Compound  Space group  Case  Theory  Remark  Result  expt.
(001)-oriented rock-salt scandium monophosphide surface  Fm-3m, no. 225  13.3-Å-thick slab  MACE-MPA-0 (machine-learned potential)  -  surface energy per unit area 0.86 J m⁻²  -
Sc3GaIn2N6  Pm  -  PET-OMat-S (machine-learned potential)  -  volume 11.8 Å³ per atom  -
yttrium orthoniobate  P2/c, no. 13  -  PBE0@PBE  -  calculated widest DOS gap near the Fermi level EF 6.148 eV; calculated highest occupied to lowest unoccupied eigenvalue gap 6.148 eV  YNbO4 (monoclinic fergusonite, C2/c): band gap 4.55 eV (powder, UV-vis diffuse reflectance)
Hf2 N4 Nb1 Ta1  P-6m2, no. 187  Sn dopant on a Hf site (SnHf), 1-in-8 replacement  SCAN  -  mean density of states in a window of roughly ±0.4 eV centred on EF 0.329 states/eV per atom  -
InAl2P3  Imm2  (010) surface, 11.9 Å film  PBE+D3(BJ)  -  ionization energy 5.61 eV  -
(001)-oriented niobium(IV) sulfide surface  P42/mnm, no. 136  8.2-Å-thick slab  DFT-PBEsol  -  mean density of states in a window of roughly ±0.2 eV centred on EF 0.543 states/eV per atom  -
Ga3Te2Se  Cm  sheet, 2 layers  PET-OMat-S+D3(BJ) (machine-learned potential)  -  cleavage energy Ecl 0.29 J m⁻²  -
Ge1 Si1  P3m1, no. 156  neutral interstitial Cu atom (Cu_i), Ge-rich environment, 32 atoms per supercell  DFT-PBE  doubtful: it includes the strain energy of another functional's geometry  formation energy E_f 1.91 eV  -
Mo3 O12 W1  Amm2, no. 38  -  r2SCAN+rVV10  -  a 7.480 Å; unit-cell parameter b 3.754 Å; c 13.93 Å; volumetric mass density 5.637 g/cm3; average nearest-neighbour interatomic distance 1.797 Å; mean layer spacing 6.963 Å  -
FeNiB2  Amm2  (010) surface, 5.8 Å film  DFT-PBE  -  calculated band gap Eg 0.00 eV  -
B4PN3  P-43m  -  DFT-PBE  -  incompressibility 276 GPa  -
(11-20)-oriented C2 Ta1 Zr1 surface  R-3m, no. 166  8.0-Å-thick slab  DFT-PBE  -  workfunction 3.61 eV  -
O4 Sn3 Zn1  I4mm, no. 107  Ga dopant on a Zn site (GaZn), 1-in-4 replacement  DFT (LDA)  doubtful  calculated widest DOS gap near the Fermi level EF 0.562 eV  -
GaAl2Sb3  P3m1  (11-20) surface, 8.7 Å film  WC  doubtful: it includes the strain energy of another functional's geometry  surface energy per unit area 0.62 J m⁻²  -
Cd1 S2 Zn1  P3m1, no. 156  neutral vacant S site (VS) (next to 3 Cd and 1 Zn), 36-site supercell  DFT-PBE  -  avg. 1NN radial relaxation around the defect (+ outward, − inward) -0.266 Å; displacement d_max of the most displaced host atom 0.578 Å  -
L12 Pd3Sn  Pm-3m  (111) surface, 11.7 Å film  DFT-PBE  -  workfunction 4.69 eV  -